Benchmark for half-Heusler HoPtBi

Lattice constant a. Calculations give 6.656 Å with DFT (PBEsol). Measurements give 6.632 Å (powder X-ray diffraction).